Simulation summary

HSE06 run on WMo2Si6 (C222) finished: calculated lowest direct bandgap = 1.095 eV
r²SCAN+D3(BJ) run on ordered GaP0.8As0.2 (Imm2, no. 44) finished: calculated lowest direct bandgap = 1.826 eV; vs observed: GaP0.8As0.2 (alloy, F-43m): smallest direct gap 2.44 eV (polycrystal, 1e+17 carriers per cm³, 300 K, electroreflectance)
rMGGAC run on hafnium trisulphide (P21/m, no. 11) finished: calculated lowest direct bandgap = 1.715 eV; vs observed: HfS3 (monoclinic ZrSe3-type, P21/m): smallest direct gap 2.3 eV (nanostructure, UV-vis-NIR absorption)
HSE06 run on CaAg2Se2 (P-3m1), on the lattice of CaAg2Te2 finished: calculated lowest direct bandgap = 1.284 eV
MGGAC run on ordered In0.25Al0.75Sb (P3m1, no. 156) finished: calculated lowest direct bandgap = 1.588 eV
PBEsol run on Ga2AlP2As (Cm, no. 8), +1.6% uniaxial strain along [100] finished: calculated lowest direct bandgap = 1.196 eV
sX-LDA run on ordered Sn0.25Ge0.5Si0.25Te2 (P-4, no. 81) finished: calculated lowest direct bandgap = 0.368 eV
PBEsol0 run on perovskite potassium metatantalate, +2.4% uniaxial strain along [001] finished: calculated lowest direct bandgap = 4.795 eV; vs observed: unstrained KTaO3 (Pm-3m): smallest direct gap 4.15 eV (295 K, spectroscopic ellipsometry)